How well do first-principles methods describe CaAl2B2O7 (R-3c)?

Lattice constant a
- calculated, r²SCAN: 4.829 Å
- lab: 4.81 Å (single crystal, single-crystal X-ray diffraction)

Lattice constant c
- calculated, r²SCAN: 46.67 Å
- lab: 46.633 Å (single crystal, single-crystal X-ray diffraction)